Calculated properties

## alpha-Mg$_{2}$O$_{7}$V$_{2}$, -2% uniaxial deformation along [010]
HSE06 hybrid DFT results
volume: 11.6 Å³ per atom
lab value: unstrained Mg2O7V2 (P21/c): volume = 11.74 Å³/atom (diffraction)